With DFT-r2SCAN, we obtain for La2(SO4)(SeO3)2 in C2/c an atomic volume of 14.4 Å3/atom.
Calculations on Sc2SbN in P6_3/mmc with DFT-r2SCAN yield an atomic volume of 16.9 Å3/atom.
With DFT-r2SCAN, we obtain for Ba4PbBi2HfO12 in R-3 an atomic volume of 15.9 Å3/atom.
With r2SCAN+rVV10, we obtain for bct elemental tin in I4/mmm an atomic volume of 26.9 Å3/atom. When it is measured, the volume is 29.51 Å³/atom (diffraction).
Calculations on HfZr2O6 in Imma with DFT-r2SCAN yield an atomic volume of 14.2 Å3/atom.
Calculations on PbTiO3 in R-3 with r2SCANh yield an atomic volume of 16.5 Å3/atom. Measurements on PbTiO3 (P4mm) find a volume of 12.63 Å³/atom (diffraction).
With DFT-r2SCAN, we obtain for SrBiHfO4 in I4mm an atomic volume of 15.4 Å3/atom.
With DFT-r2SCAN, we obtain for Mo2Re2CN in P-6m2 an atomic volume of 11.7 Å3/atom.